DFT results

According to DFT (LDA), monoclinic Cr₂Ga₂S₅Se [#8] (spins alternating (001) planes) has a largest local magnetic moment (spin contribution) of 2.724 μ_B and a total energy with respect to the ferromagnetically initialized calculation of 1.44 meV per Cr atom.
According to DFT-HSE06, monoclinic Cr₅RbS₈ [#12] (+1.5% biaxial strain in the (001) plane, other dimensions held) has a largest local magnetic moment (spin contribution) of 3.106 μ_B.
According to DFT-r2SCAN, monoclinic C₁₆H₂₄Br₄CuN₂ [#5] has a largest local magnetic moment (spin contribution) of 0.494 μ_B.
According to DFT-r2SCAN, ilmenite nickel titanate [#148] (+1% uniaxial strain along [0001]) has a largest local magnetic moment (spin contribution) of 1.646 μ_B, an elastic strain energy of 0.642 meV/atom and an applied uniaxial stress (σ > 0 for tension) of 2.271 GPa. In the lab, unstrained NiTiO3 (ilmenite, R-3) shows an ordered moment of 2.25 μB (for Ni).
According to DFT (LDA), Li2ReBr6 [P-31m] (remark: not the ground state) has a largest local magnetic moment (spin contribution) of 1.809 μ_B, a GH of 11.60 GPa, an E_VRH of 29.50 GPa, a single-crystal elastic constant C11 of 51.13 GPa, a single-crystal elastic constant C12 of 13.94 GPa and a single-crystal elastic constant C13 of 8.57 GPa.
At the HLE16 level, rhombohedral AuCa₂O₆Ru [#146] shows a largest local magnetic moment (spin contribution) of 1.739 μ_B.
At the MS-PBEl level, trigonal Cd₂NiO₃ [#164] (spins up-up-down-down) shows a largest local magnetic moment (spin contribution) of 1.632 μ_B and an energy relative to the FM-initialized state of 3.562 meV per Ni atom.
According to r2SCAN-L, rhombohedral CsErO₂ [#166] has a largest local magnetic moment (spin contribution) of 2.880 μ_B.
At the DFT-HSE06 level, rhombohedral KPrS₂ [#166] (+1.6% biaxial strain in the (0001) plane) (remark: doubtful: the run may have ended in a false, metastable or unconverged electronic or spin state) shows a largest local magnetic moment (spin contribution) of 1.966 μ_B.
According to DFT-r2SCAN, Ag2Cr2SnS6 [C2/m] (C2/m order with 33% unlike pairs) has a largest local magnetic moment (spin contribution) of 3.078 μ_B.
According to WC, Ni2SiO4 [Fd-3m] (-1.5% uniaxial strain along [111]) has a largest local magnetic moment (spin contribution) of 1.594 μ_B. Measurements on Ni2SiO4 (Pnma) find an ordered moment of 2.08 μB (for Ni, the larger of two sites' moments, at 2 K, by neutron diffraction, on a powder).
According to DFT-HSE06, MoSbF6 [R-3] (on the lattice of MoBiF6) has a largest local magnetic moment (spin contribution) of 2.629 μ_B and a median energy of optical transitions of 9.882 eV.
At the HLE17 level, trigonal Br₆CdCrK [#149] shows a largest local magnetic moment (spin contribution) of 3.356 μ_B.
According to DFT-HSE06, tetragonal Ni₂Pd₉S [#123] has a largest local magnetic moment (spin contribution) of 1.434 μ_B.
According to PBEsol+SOC, CoAu7Si2 [I4/mmm] has a largest local magnetic moment (spin contribution) of 1.894 μ_B and a magnitude of the largest atomic orbital magnetic moment of 0.143 μ_B.
According to DFT (LDA), tetragonal MnSb₂Sr [#129] (+1.5% biaxial strain in the (001) plane) has a largest local magnetic moment (spin contribution) of 3.577 μ_B. When unstrained MnSb2Sr (orthorhombic Pnma) is measured, the ordered moment is 3.8 μB (for Mn, neutron diffraction).
According to OFR2, orthorhombic chromium diarsenide [#58] (remark: not the ground state) has a largest local magnetic moment (spin contribution) of 2.049 μ_B.
According to DFT-HSE06, BaMoV2O8 [P-3m1] has a largest local magnetic moment (spin contribution) of 1.510 μ_B.
At the DD-r2SCANH level, rhombohedral CrCsTe₂ [#160] (+1% biaxial strain in the (0001) plane) shows a largest local magnetic moment (spin contribution) of 3.427 μ_B.
According to DFT-HSE06, trigonal BaCo₄O₈Sr [#147] (+3% uniaxial strain along [0001]) has a largest local magnetic moment (spin contribution) of 2.914 μ_B.
According to DFT-PBEsol, NiMnSb2O8 [Cmmm] has a largest local magnetic moment (spin contribution) of 2.743 μ_B.
At the DFT-HSE06 level, cubic In₃MnSr [#221] (+2% uniaxial strain along [001]) shows a largest local magnetic moment (spin contribution) of 3.747 μ_B.
According to DFT (LDA), monoclinic CrNa₂ScSe₄ [#10] (spins up-up-down) has a largest local magnetic moment (spin contribution) of 2.776 μ_B and an E − E(FM start) of 7.098 meV per Cr atom.
At the DFT-PBEsol level, RbCrTeO6 [P312] (at 15 GPa) shows a largest local magnetic moment (spin contribution) of 0.960 μ_B, a magnetocrystalline anisotropy energy (positive for an easy axis) of -0.010 meV/atom, a volumetric magnetocrystalline anisotropy Kmc (positive for easy axis, negative for easy plane) of -0.131 MJ/m³ and an orbital moment of the most magnetic element of -0.003 μ_B.